DFT results

PBEsol predicts that ordered Ba₀.₅Sr₀.₅HfO₃ in P4/mmm, no. 123 has a volume per atom of 14 Å³ per atom. PBEsol predicts that ordered HgS₀.₅Te₀.₂₅Se₀.₂₅ in P-4m2, no. 115 has a volume per atom of 29 Å³ per atom. PET-MAD-S 1.6 (machine-learned potential) predicts that Mg2PI in P3m1 has a volume per atom of 25 Å³ per atom. PBE gives Sc₂AlN₃ in I4/mmm, no. 139 ((110)-plane biaxial strain: +1.2%) a volume per atom of 11 Å³ per atom. PET-OMat-S (machine-learned potential) predicts that TiMoN2 in P63/mmc has a volume per atom of 10 Å³ per atom. PBE+D3(BJ) gives WMoO4 in Cm a volume per atom of 11 Å³ per atom. r2SCAN gives Li₂LaIn in Fm-3m, no. 225 a volume per atom of 23 Å³ per atom. PET-OMat-S (machine-learned potential) gives ordered KAgSe₀.₅Te₀.₅ in P4mm, no. 99 ((001)-plane biaxial strain: -1%) a volume per atom of 29 Å³ per atom. PET-OMat-S (machine-learned potential) gives Ca₂TiPtO₆ in C2/m, no. 12 a volume per atom of 12 Å³ per atom. EAM (force field) predicts that Ag₃Al₅ in P4/mmm, no. 123 ((001)-plane biaxial strain: +1%) has a volume per atom of 17 Å³ per atom. PBEsol predicts that YSc2AlN4 in P1 (P1 order with 58% unlike pairs) has a volume per atom of 11 Å³ per atom. PBEsol+D3(BJ) predicts that GaBP2 in P-4m2 (at 5 GPa) has a volume per atom of 15 Å³ per atom. rev-vdW-DF2 gives CoCuTe₃ in C2/m, no. 12 ((001)-plane biaxial strain: -1%) a volume per atom of 22 Å³ per atom. Experimentally, unstrained In2S3 (R-3c) has a volume of 21.83 Å³/atom (diffraction). PET-OMat-S+D3(BJ) (machine-learned potential) gives In₂S₃ in R-3m, no. 166 (+1% uniaxial deformation along [1-100]) a volume per atom of 22 Å³ per atom. PBE predicts that PtIr₃SiGe₃ in Pm, no. 6 has a volume per atom of 16 Å³ per atom. Experiment gives unstrained SiS2 (Ibam) a volume of 24.65 Å³/atom (diffraction). PBE+D3 predicts that orthorhombic SiS₂ (-0.75% uniaxial deformation along [010]) has a volume per atom of 25 Å³ per atom.